First-principles data

At the SevenNet-0 (machine-learned potential) level, PdTl2F6 [Fm-3m] shows a formation energy per atom of -1.60 eV per atom.
According to DFT (r2SCAN), N substituting for O (N_O) (site 1 of 3) in Yb2Si2O7 [C2/m] (4.76% N) has a unit-cell parameter a of 6.802 Å, a b-axis lattice constant of 8.881 Å, a unit cell dimension c of 4.776 Å, a ⟨d_NN⟩ (dopant site, 2-fold coordination) of 1.685 Å and a volumetric strain based on volume per atom of 0.583 %.
At the PET-OMAD-S (machine-learned potential) level, Si substituting for As (Si_As) (site 1 of 2) in Al3PAsSb [P3m1] (1 in 8) shows a substitution energy E_sub of 1.57 eV.
At the DFT (r2SCAN) level, La substituting for Zr in C15 ZrCo2 [Fd-3m] (1 in 8) shows a substitution energy E_sub of 1.51 eV.
At the hybrid DFT (HSE06) level, W substituting for Ti (W_Ti) (site 3 of 3) in MgTi5N6 [C2/m] (1 in 15) (remark: doubtful: it includes the strain energy of another functional's geometry) shows a substitution energy E_sub of 3.48 eV.
At the DFT (LDA) level, the (010) facet of Mg2ZnTe3 [Cc] (20.1 Å film) (remark: doubtful: it includes the strain energy of another functional's geometry) shows a specific surface energy of 0.45 J/m^2.
In experiments on Bi2OS2 (P4/nmm), the band gap is 0.99 eV (tetragonal layered, CeOBiS2 type, powder, diffuse reflectance). At the DD-RSH-CAM level, Bi2OS2 [P4/nmm] shows a computed widest gap in the density of states around E_F of 1.287 eV and a computed energy of the lowest unoccupied state relative to the highest occupied state of 1.287 eV.
At the HISS level, a nanosheet of Ca2MnBr6 shows a conduction band minimum below the vacuum level of 2.56 eV.
At the DFT (LDA) level, Cd4SiGeSe8 [Amm2] (remark: doubtful: it includes the strain energy of another functional's geometry) shows a formation energy per atom of -0.41 eV per atom.
According to TPSSh, Zn2YIn3Ge2N8 [C2] has a median ħω of optical transitions of 6.625 eV.
At the DFT (LDA) level, a neutral Ga vacancy (V_Ga) (site 2 of 5) in Ga5NPAs3 [Cm] (30-atom cell, from the pure elements) (remark: doubtful: it includes the strain energy of another functional's geometry) shows an E_f of 3.61 eV.
At the DFT (r2SCAN) level, the (110) surface of MoPt4 [I4/mmm] (3.9 Å film) shows a specific surface energy of 2.33 J/m^2.